Calculated properties

At the r²SCAN+D3(BJ) level, the (0001) surface of Na [P63/mmc] (9.3 Å film) shows a work function of 2.96 eV. As measured, Na (Im-3m) has a work function of 2.75 eV (very pure sample).
According to DFT-PBEsol, BaSrNF [R3m] has a bulk modulus K of 55 GPa.
According to HSEsol, a (110)-oriented rock-salt BaTe surface (19.7 Å film) has a calculated energy band gap of 1.86 eV.
According to DFT-PBEsol, B1 ScN has a mean atomic volume of 11.1 Å3/atom. As measured, it has a volume of 11.39 Å³/atom (diffraction).
At the DFT-PBEsol level, a (100)-oriented ordered Hf0.5Ti0.5O2 surface [C2/m, No. 12] (5.0 Å film) shows a surface energy γ of 1.28 J m-2.
At the DFT-PBEsol level, a (10-10)-oriented MoHfP surface [P-62m, No. 189] (17.8 Å film) shows a work function of 3.98 eV.
At the DFT-PBEsol level, a neutral molybdenum-site vacancy (3-fold site) in MoHfN2 [P3, No. 143] (36-atom cell, from the pure elements) shows a formation energy E_f of 3.96 eV.
According to LAK, an ultrathin sheet of MoAsF [R3m, No. 160] (3 layers) (remark: doubtful) has an ionization potential (IP) of 5.93 eV.
At the RPBE level, cadmium on the indium site in CuPt-ordered In0.5Ga0.5Sb [R3m, No. 160] (1 in 7) shows a substitution energy E_sub of 0.57 eV.
At the DFT-PBE level, Ti2N2S [Cmc2_1, No. 36] shows an enthalpy of formation of -1.26 eV per atom.
At the DFT-PBE level, a (110)-oriented surface of sphalerite (ZnS) (3.9 Å film) shows a surface energy γ of 0.31 J m-2.
At the DFT-PBEsol level, Pb6CdHgSe2Te6 [Imm2] (remark: doubtful: the gap is so narrow that the bands may be crossed or inverted) shows a calculated energy band gap of 0.09 eV.
At the DFT-r2SCAN level, a neutral Al vacancy (next to 1 As and 3 P) in InAl2P2As [P3m1] (24-atom cell) (remark: doubtful: the moment doesn't fit the electron count, so bands are partly filled on this k-mesh) shows a total spin moment ms of the cell of 1.218 μB and a highest spin magnetic moment among all atomic sites of 0.222 μB.
According to DFT-PBEsol, a neutral phosphorus-site vacancy in Y2PF3 [Cmmm, No. 65] (24-atom cell) (remark: doubtful: the moment doesn't fit the electron count, so bands are partly filled on this k-mesh) has a total spin moment ms of the cell of 0.778 μB and a highest spin magnetic moment among all atomic sites of 0.029 μB.
According to DFT-r2SCAN, selenium on the sulfur site in antifluorite K2S (1 in 8) has a lattice parameter a of 7.444 Å, a ⟨dNN⟩ (dopant site, 8-fold coordination) of 3.278 Å and a volume change per atom of 1.420 %.
According to DFT-PBEsol, a (100)-oriented polar orthorhombic ZrO2 surface (10.5 Å film) (remark: doubtful: the cells may differ in a second way, such as a distortion that only some of them made, so their differences needn't come from the stated change) has a calculated energy band gap of 3.55 eV. Experimentally, ZrO2 (phase not stated) has a band gap of 5.8 eV (gate oxide).
At the DFT-PBEsol level, NbTiCN [P4/mmm, No. 123] shows a bulk modulus K of 308 GPa.
According to DFT-PBEsol, hafnium on the vanadium site in A15 V3Si [Pm-3n, No. 223] (1 in 24) has a DOS near EF (about ±0.4 eV) of 1.231 states/eV per atom.
According to DFT-PBEsol, a (100)-oriented CdSrSbF surface [P4/nmm, No. 129] (6.6 Å film) has a surface energy γ of 0.62 J m-2.
According to MACE-MPA-0 (machine-learned potential), a neutral magnesium-site vacancy (6-fold site) in Mg3Sb2 [P-3m1, No. 164] (30-atom cell, Sb-rich) has a formation energy E_f of 0.74 eV.
According to LAK, chalcopyrite MgGeAs2 (remark: doubtful: it includes the strain energy of another functional's geometry) has an enthalpy of formation of -0.34 eV per atom.
According to DFT-HSE06, brookite TiO2 [Pbca] has a calculated energy band gap of 3.89 eV. Experiment gives it a band gap of 3.2 eV (brookite).
At the MEAM (force field) level, B2 CuPd shows a mean atomic volume of 12.7 Å3/atom. Experiment gives it a volume of 13.34 Å³/atom (diffraction).
According to SevenNet-l3i5 (machine-learned potential), a (010)-oriented Ge2N2O surface [Cmc2_1, No. 36] (11.7 Å film) has a surface energy γ of 1.57 J m-2.